Computed values

PET-OMat-S (machine-learned potential) run on PrHg2 (P6/mmm) (remark: not the ground state; doubtful: it relaxed to a cell whose proportions differ from the given one's by over 8%) finished: volume per atom = 26 Å3/atom
DFT (LDA) run on ordered InSb0.5P0.5 (P-4m2) finished: volume per atom = 29 Å3/atom
PET-OMat-S (machine-learned potential) run on Cu3Ni (Pm-3m) finished: volume per atom = 11 Å3/atom
PBE+D3(BJ) run on Br3Cl3Rb2Se (R-3m) finished: volume per atom = 30 Å3/atom
MACE-MPA-0 (machine-learned potential) run on O4TiV (P2_1) finished: volume per atom = 12 Å3/atom
PET-OMat-S (machine-learned potential) run on ordered Hf2ZrAl0.5Ga0.5 (Pmm2) finished: volume per atom = 21 Å3/atom
DFT-PBEsol run on ordered Cd0.25Mg0.5Zn0.25O (Pm) finished: volume per atom = 13 Å3/atom
DFT (LDA) run on eta-AuSn4 (Ccce) finished: volume per atom = 24 Å3/atom [experiment: AuSn4 (Aea2): volume 24.84 Å³/atom (diffraction)]
DFT-PBEsol run on orthorhombic platinum monosilicide finished: volume per atom = 15 Å3/atom [experiment: volume 14.95 Å³/atom (diffraction)]
PET-OMAD-S (machine-learned potential) run on GaHfLi (P-6m2) finished: volume per atom = 16 Å3/atom
MACE-MPA-0+D3(BJ) (machine-learned potential) run on Zn2ScInAl2O8 (C2/m) finished: volume per atom = 11 Å3/atom
SevenNet-l3i5 (machine-learned potential) run on InBi (indium monobismuthide) (P4/nmm) finished: volume per atom = 31 Å3/atom [experiment: volume 29.88 Å³/atom (diffraction)]
DFT-PBE run on β-copper monobromide (P6_3mc) finished: volume per atom = 23 Å3/atom [experiment: volume 23.77 Å³/atom (diffraction)]
PET-OMAD-S (machine-learned potential) run on Ba2CaMoO6 (Fm-3m) finished: volume per atom = 15 Å3/atom [experiment: volume 14.71 Å³/atom (diffraction)]
SevenNet-l3i5+D3(BJ) (machine-learned potential) run on ordered Ge0.5Sn0.25Si0.25O2 (Immm) finished: volume per atom = 10 Å3/atom
DFT-r2SCAN run on InSb (indium monoantimonide) (P4/mmm) finished: volume per atom = 27 Å3/atom [experiment: InSb (F-43m): volume 33.85 Å³/atom (diffraction)]
DFT-PBEsol run on Mg2Pb (P-3m1) finished: volume per atom = 25 Å3/atom [experiment: Mg2Pb (Fm-3m): volume 26.62 Å³/atom (diffraction)]
DFT-r2SCAN run on CHf5N2P2 (Cm) finished: volume per atom = 14 Å3/atom
MACE-MPA-0 (machine-learned potential) run on LiI (Fm-3m) finished: volume per atom = 28 Å3/atom [experiment: volume 27.00 Å³/atom (diffraction)]
DFT-PBE run on TiSn2O6 (C222) finished: volume per atom = 22 Å3/atom
DFT-PBEsol run on InAlO3 (R32) finished: volume per atom = 11 Å3/atom
EAM (force field) run on α-elemental iron finished: volume per atom = 12 Å3/atom [experiment: volume 11.64 Å³/atom (10 K, diffraction)]
rev-vdW-DF2 run on ordered Mg0.5Zn0.5I2 (P2/m) finished: volume per atom = 33 Å3/atom
DFT-PBE run on NaTaO3 (R3c) finished: volume per atom = 12 Å3/atom [experiment: NaTaO3 (Pnma): volume 11.74 Å³/atom (diffraction)]